{"compound": "geikielite (magnesium titanate)", "space_group": "R-3", "method": "r²SCAN", "remark": "doubtful: it includes the strain energy of another functional's geometry", "formation enthalpy [eV/atom]": -3.27, "measured": "formation enthalpy = -1570 kJ/mol (298 K, Kubaschewski's thermochemical tables)"}
{"compound": "SnTiBa2O6", "space_group": "P4/mmm", "system": "+3% biaxial strain in the (001) plane, other dimensions held", "method": "PET-OMAD-S (machine-learned potential)", "energy relative to the unstrained structure [meV/atom]": 25.56, "half-trace of the in-plane stress tensor (compression negative) [GPa]": 9.461}
{"compound": "cubic SrVO3", "space_group": "Pm-3m", "system": "spins ferromagnetic", "method": "GGA-PBEsol", "density of states N(E) averaged over approximately EF ± 0.4 eV [states/eV per atom]": 0.336, "degree of spin polarisation around EF [%]": 10.21}
{"compound": "Si2GeO6", "space_group": "C2", "system": "-1.5% biaxial strain in the (001) plane", "method": "GGA-PBE", "average volume per atom [Å^3/atom]": 13.3}
{"compound": "Fe3Ge", "space_group": "Pm-3m", "method": "BLYP", "minimum optical phonon frequency ω_min at the Γ point (imaginary modes negative) [cm⁻¹]": 172.9}
{"compound": "InNbCS", "space_group": "R3m", "method": "PET-OMat-S (machine-learned potential)", "elastic constant C44 [GPa]": 29.83, "ν_VRH": 0.193, "longitudinal sound velocity vl (polycrystalline) [km/s]": 4.492, "polycrystalline transverse sound velocity [km/s]": 2.771, "Debye temperature derived from elastic moduli [K]": 348.3}
{"compound": "CSi9", "space_group": "I-4", "method": "GFN1-xTB (tight binding)", "minimum optical phonon frequency ω_min at the Γ point (imaginary modes negative) [cm⁻¹]": 161.1}
{"compound": "Mo2TiTe6", "system": "two-dimensional structure", "method": "GGA-PBEsol", "calculated band gap Eg [eV]": 0.00}
{"compound": "MnCdTe2", "space_group": "I-42d", "method": "GGA-PBEsol", "remark": "not the ground state", "net magnetic moment μ [μ_B/atom]": 1.25}
{"compound": "γ-indium(III) selenide", "method": "HSE06@PBE", "calculated band gap Eg [eV]": 1.82, "measured": "band gap = 1.81 eV (γ)"}
{"compound": "Ca2ZrTiO6", "space_group": "Amm2", "method": "GGA-PBEsol", "formation enthalpy [eV/atom]": -3.20}
{"compound": "AlV4Te8", "space_group": "F-43m", "system": "on the lattice of Nb4AlTe8", "method": "GGA-PBE", "net magnetic moment μ [μ_B/atom]": 0.53}